Calculations on MnNi6Ge6 (space group P6/mmm) with r2SCAN yield a largest site-resolved magnetic moment of 3.80 Bohr magnetons, a saturation magnetization of 0.00 T, a magnitude of the spin polarization at the Fermi level of 0.0 % and a min(E_non-FM) − E_FM of -68.5 meV per magnetic atom.
Calculations on LuB (space group Fm-3m) with r2SCAN yield a largest site-resolved magnetic moment of 0.42 Bohr magnetons, a saturation magnetization of 0.00 T, a magnitude of the spin polarization at the Fermi level of 0.0 % and a min(E_non-FM) − E_FM of -2 meV per magnetic atom.
Calculations on NiMnO(PO4) (space group C2/c) with r²SCAN+U yield a largest site-resolved magnetic moment of 3.41 Bohr magnetons, a saturation magnetization of 0.27 T and a min(E_non-FM) − E_FM of -9.4 meV per magnetic atom.
As measured, CoAs2O6 (P-31m) has an ordered moment of 2.66 μB (for Co, low-temperature neutron powder diffraction). With r2SCAN, we obtain for CoAs2O6 (space group P-31m) a largest site-resolved magnetic moment of 2.63 Bohr magnetons, a saturation magnetization of 0.00 T and a min(E_non-FM) − E_FM of -12 meV per magnetic atom.
With r²SCANh, we obtain for Ba4Cu3ScO8 (space group I4/mmm) a largest site-resolved magnetic moment of 0.61 Bohr magnetons and a saturation magnetization of 0.00 T.
With r²SCAN+U+rVV10, we obtain for Be2MnI6 (space group Ibam) a largest site-resolved magnetic moment of 4.44 Bohr magnetons, a saturation magnetization of 0.00 T and a min(E_non-FM) − E_FM of -109 meV per magnetic atom.
With r²SCAN+U, we obtain for CrOF2 (space group I41/amd) (remark: the magnetic order is undecided) a largest site-resolved magnetic moment of 1.81 Bohr magnetons, a saturation magnetization of 0.38 T, a magnitude of the spin polarization at the Fermi level of 100 % and a min(E_non-FM) − E_FM of 0.4 meV per magnetic atom.
Calculations on Cr7O12 (space group P1) with r²SCAN+U (remark: the magnetic order is undecided) yield a largest site-resolved magnetic moment of 2.46 Bohr magnetons, a saturation magnetization of 1.11 T, a magnitude of the spin polarization at the Fermi level of 100 % and a min(E_non-FM) − E_FM of 3 meV per magnetic atom.